BaGe6 (Cmcm) by DFT (PBEsol) -> atomic volume 23.4 A^3/atom; vs measured: volume = 22.73 Å³/atom (293 K, diffraction)
VCu3 (P63/mmc) by PET-OMat-S (machine-learned potential) (remark: not the ground state) -> θD from the mean sound velocity 356.2 K
cubic Rb2SeI6 (Fm-3m, no. 225) by DFT (r2SCAN) -> ΔHf -0.94 eV/atom
rhombohedral Bi2Te3 (R-3c, no. 167) by hybrid DFT (HSE06) -> theoretical direct gap Eg,dir 1.131 eV; vs measured: Bi2Te3 (R-3m): smallest direct gap = 0.18 eV
tetragonal Pt5Ag (P4/mmm, no. 123) by DFT (PBEsol) -> electronic density of states near the Fermi level (within about 0.2 eV) 1.423 states/eV per atom
triclinic C8H5ClN4 (P-1, no. 2), under biaxial strain of -0.5% in the (001) plane by HSE06+D3(BJ) -> theoretical energy band gap 3.79 eV
trigonal TaNbPt4 (P-3m1, no. 164) by PET-OMat-S (machine-learned potential) -> ΔHf -0.29 eV/atom
CoPt2Ni5 (I4/mmm), +1.5% uniaxial strain along [001] by OFR2 -> net spin moment 0.71 Bohr magnetons per atom